{"compound": "BCl₃", "space_group": "P6₃/m, #176", "system": "at 3 GPa", "method": "r2SCAN+D3(BJ)", "volume per atom [Å3/atom]": 20.8, "expt.": "BCl3 (P63/m) at ambient pressure: volume 26.21 Å³/atom (diffraction)"}
{"compound": "VNbMoP3", "space_group": "R3", "method": "PET-MAD-S 1.6 (machine-learned potential)", "remark": "without LO-TO splitting", "highest phonon wavenumber at q = 0 (without LO–TO splitting) [cm^-1]": 392}